We ran DFT-LDA on double perovskite Ba2MgWO6 [Fm-3m] (remark: the highest of several) and found that its ω_LO(Γ) is 722 1/cm.
When cubic H₂Ti is calculated with AM05, the lattice constant a is 4.374 Å. Experimentally, H2Ti (Fm-3m) has a = 4.448 Å (CaF2 type).
We ran r2SCAN+U+rVV10 with independent particles and r2SCAN+U+rVV10's gap, at 589 nm on CdCl2-type Cl₂Ni (on the r2SCAN+U+rVV10 structure) and found that its refractive index n is 2.08 and its refractive index anisotropy (Δn) is 0.0938.
When phenakite (Be₂O₄Si) is calculated with PBE+D3, the ΔE_f is -2.79 eV/atom. Experimentally, it has a formation enthalpy of -2149.3 kJ/mol (phenacite, 298 K).
We ran AM05 on spinel ZnGa2O4 [Fd-3m] (remark: without LO-TO splitting) and found that its ω_max(Γ) is 679 1/cm. Measurements on it find a highest zone-centre phonon of 714 cm⁻¹ (Raman).
When α-GeSe [No. 62] is calculated with r²SCAN, the lattice constant a is 11.186 Å, the unit cell dimension b is 3.788 Å and the lattice parameter c is 4.686 Å. In experiments on it, a = 10.818, b = 3.833, c = 4.388 Å (powder XRD, on the paper's own axes).
When CaO₆V₂ [No. 12] is calculated with revPBE (remark: it relaxed far from the starting structure), the average volume per atom is 16.2 Å³/atom.
We ran PBE+D3 on rutile O₂Sn and found that its bulk modulus K is 182 GPa. In the lab, O2Sn (P42/mnm) shows a bulk modulus of 218 GPa (rutile, K' fixed at 7).